Computed values

| Compound | Symmetry | System | Functional | Result | experiment |
|---|---|---|---|---|---|
| ordered InP0.25As0.25Sb0.5 | P-4m2 | - | r²SCAN | cell length a 4.448 Å; lattice parameter c 12.55 Å; D_calc 5.406 g/cm³; mean nearest-neighbour distance 2.686 Å | - |
| HgSiSe | Pmn21 | - | GGA-PBEsol | cell length a 3.500 Å; b-axis length 7.060 Å; lattice parameter c 5.307 Å; mean nearest-neighbour distance 2.607 Å; average nearest-neighbor distance around Si (CN = 3) 2.511 Å | - |
| Ca2LiNTe | P4/mmm | - | r²SCAN | cell length a 4.888 Å; lattice parameter c 4.268 Å; D_calc 3.725 g/cm³; mean nearest-neighbour distance 2.480 Å | - |
| Pt2Zn2Ge | P-3m1 | - | r²SCAN | cell length a 4.152 Å; lattice parameter c 5.446 Å; D_calc 12.12 g/cm³; mean nearest-neighbour distance 2.536 Å | - |
| Sn3TiS3Se5 | P3m1 | under uniaxial strain of +0.8% in the [1-100] direction | rVV10 | cell length a 3.809 Å; lattice parameter c 23.89 Å; D_calc 4.976 g/cm³; mean nearest-neighbour distance 2.643 Å; min. S–1NN distance 2.440 Å; maximum distance from S to its first-shell neighbors 2.657 Å | - |
| In3AuBa2 | Cm | (001) biaxial strain, ε = -3% | r²SCAN | cell length a 11.55 Å; b-axis length 4.914 Å; lattice parameter c 8.327 Å; D_calc 7.501 g/cm³; mean nearest-neighbour distance 3.072 Å; min. In–1NN distance 2.886 Å | - |
| MgY4Se7 | Cm | +3% uniaxial strain along [010] | GGA-PBEsol | cell length a 12.89 Å; b-axis length 4.037 Å; lattice parameter c 11.79 Å; D_calc 5.238 g/cm³; mean nearest-neighbour distance 2.768 Å; min. Mg–1NN distance 2.654 Å | - |
| ordered In0.5Al0.5P0.5As0.5 | R3m | at p = 1 GPa | r²SCAN | cell length a 4.077 Å; lattice parameter c 19.93 Å; D_calc 4.300 g/cm³; mean nearest-neighbour distance 2.422 Å; min. P–1NN distance 2.347 Å; maximum distance from P to its first-shell neighbors 2.521 Å | - |
| GaRu3NbTi | Amm2 | under uniaxial strain of -3% in the [001] direction | r²SCAN | cell length a 3.142 Å; b-axis length 4.364 Å; lattice parameter c 12.61 Å; D_calc 9.871 g/cm³; mean nearest-neighbour distance 2.600 Å; min. Nb–1NN distance 2.597 Å | - |
| TiTaNi2Si2 | Amm2 | - | r²SCAN | cell length a 3.228 Å; b-axis length 3.931 Å; lattice parameter c 12.81 Å; D_calc 8.221 g/cm³; mean nearest-neighbour distance 2.485 Å | - |
| ordered In0.5Ga0.5As0.25Sb0.75 | P3m1 | - | r²SCAN | cell length a 4.398 Å; lattice parameter c 14.56 Å; D_calc 5.510 g/cm³; mean nearest-neighbour distance 2.681 Å | - |
| Mo3TiSi2C6 | P3m1 | - | r²SCAN | cell length a 3.159 Å; lattice parameter c 16.66 Å; D_calc 5.353 g/cm³; mean nearest-neighbour distance 1.953 Å; min. Ti–1NN distance 1.979 Å; maximum distance from Ti to its first-shell neighbors 2.132 Å | - |
| SnCl3Br | Pmn21 | - | HSE06+D3 | cell length a 8.086 Å; b-axis length 6.926 Å; lattice parameter c 6.576 Å; D_calc 2.750 g/cm³; mean nearest-neighbour distance 2.322 Å; min. Cl–1NN distance 2.294 Å | - |
| Al3PSb2 | P3m1 | -0.8% uniaxial strain along [0001] | r²SCAN | cell length a 4.210 Å; lattice parameter c 20.50 Å; D_calc 3.752 g/cm³; mean nearest-neighbour distance 2.515 Å; min. Sb–1NN distance 2.614 Å; maximum distance from Sb to its first-shell neighbors 2.656 Å | - |
| ordered BiSeBr0.5Cl0.5 | Pm | - | r2SCAN+D3(BJ) | cell length a 6.254 Å; b-axis length 4.121 Å; lattice parameter c 7.233 Å; D_calc 6.157 g/cm³; mean nearest-neighbour distance 2.881 Å; average nearest-neighbor distance around Cl (CN = 3) 2.957 Å | - |
| Cu2Te2S | C2/m | (001) biaxial strain, ε = +1.5% | r²SCAN | cell length a 16.98 Å; b-axis length 4.012 Å; lattice parameter c 6.718 Å; D_calc 6.026 g/cm³; mean nearest-neighbour distance 2.400 Å; min. S–1NN distance 2.279 Å | - |
| Ta2HfN | P4/nmm | - | r²SCAN | cell length a 3.291 Å; lattice parameter c 11.16 Å; D_calc 15.24 g/cm³; mean nearest-neighbour distance 2.310 Å | - |
| BeTe | R-3m | - | HSE06+D3 | cell length a 6.792 Å; b-axis length 3.922 Å; lattice parameter c 7.370 Å; D_calc 4.856 g/cm³; mean nearest-neighbour distance 2.437 Å; average nearest-neighbor distance around Te (CN = 4) 2.453 Å | BeTe (zincblende, F-43m): density = 5.09 g/cm³ (calculated (X-ray) density) |
| K2ThCu2S4 | C2/m | +0.5% biaxial strain in the (100) plane | r²SCAN | cell length a 14.52 Å; b-axis length 4.033 Å; lattice parameter c 7.656 Å; D_calc 4.472 g/cm³; mean nearest-neighbour distance 2.593 Å; min. K–1NN distance 3.189 Å | K2ThCu2S4 (C2/m): a = 14.522, b = 4.026, c = 7.566 Å (on the paper's own axes) |
| SnNbHf | I4/mmm | - | r²SCAN | cell length a 4.052 Å; lattice parameter c 15.26 Å; D_calc 10.34 g/cm³; mean nearest-neighbour distance 2.890 Å | - |
| AgPt2Sc | P4/mmm | - | r²SCAN | cell length a 4.109 Å; lattice parameter c 3.863 Å; D_calc 13.82 g/cm³; mean nearest-neighbour distance 2.820 Å; average nearest-neighbor distance around Pt (CN = 12) 2.848 Å | - |
| SnCdMgSe3 | Cm | - | HSE | cell length a 7.022 Å; b-axis length 4.056 Å; lattice parameter c 9.974 Å; D_calc 5.755 g/cm³; mean nearest-neighbour distance 2.833 Å; average nearest-neighbor distance around Se (CN = 6) 2.874 Å | - |
| In3GaP2As2 | P3m1 | - | r²SCAN | cell length a 4.160 Å; lattice parameter c 13.71 Å; D_calc 5.059 g/cm³; mean nearest-neighbour distance 2.526 Å | - |
| Ta2CSe2 | C2/m | - | r2SCAN+D3(BJ) | cell length a 5.753 Å; b-axis length 3.318 Å; lattice parameter c 9.252 Å; D_calc 10.22 g/cm³; mean nearest-neighbour distance 2.381 Å; average nearest-neighbor distance around Ta (CN = 3) 2.235 Å | - |
| TiMoPtAl5 | Pmm2 | - | r²SCAN | cell length a 3.668 Å; b-axis length 3.854 Å; lattice parameter c 8.550 Å; D_calc 6.510 g/cm³; mean nearest-neighbour distance 2.665 Å | - |
| ordered In0.25Ga0.75Te0.75S0.25 | P3m1 | (0001) biaxial strain, ε = -2% | r2SCAN+D3(BJ) | cell length a 3.946 Å; lattice parameter c 16.98 Å; D_calc 5.358 g/cm³; mean nearest-neighbour distance 2.552 Å; min. S–1NN distance 2.541 Å; maximum distance from S to its first-shell neighbors 2.541 Å | - |
| SrAsH | P21/m | - | HSE | cell length a 4.376 Å; b-axis length 4.786 Å; lattice parameter c 6.474 Å; D_calc 4.042 g/cm³; mean nearest-neighbour distance 1.942 Å; interaxial angle β in the conventional cell 97.58 deg | - |
| ordered Ga0.5Al0.5P | Pmm2 | - | r²SCAN | cell length a 3.863 Å; b-axis length 11.59 Å; lattice parameter c 5.461 Å; D_calc 3.234 g/cm³; mean nearest-neighbour distance 2.363 Å | - |
| Ga2Al3P4As | Imm2 | at 2 GPa | HSE | cell length a 3.870 Å; b-axis length 3.871 Å; lattice parameter c 27.34 Å; D_calc 3.398 g/cm³; mean nearest-neighbour distance 2.363 Å; min. P–1NN distance 2.356 Å | - |
| B2CS | I-42d | - | r²SCAN | cell length a 4.149 Å; lattice parameter c 8.201 Å; D_calc 3.091 g/cm³; mean nearest-neighbour distance 1.726 Å | - |
| ordered InP0.5As0.25Sb0.25 | P3m1 | - | r²SCAN | cell length a 4.314 Å; lattice parameter c 14.23 Å; D_calc 5.195 g/cm³; mean nearest-neighbour distance 2.615 Å; min. Sb–1NN distance 2.744 Å; maximum distance from Sb to its first-shell neighbors 2.833 Å | - |
| ZnCs4P2 | R-3m | (0001) biaxial strain, ε = +0.8% | r²SCAN | cell length a 6.224 Å; lattice parameter c 27.38 Å; D_calc 3.573 g/cm³; mean nearest-neighbour distance 3.015 Å; min. Cs–1NN distance 3.524 Å; maximum distance from Cs to its first-shell neighbors 3.791 Å | - |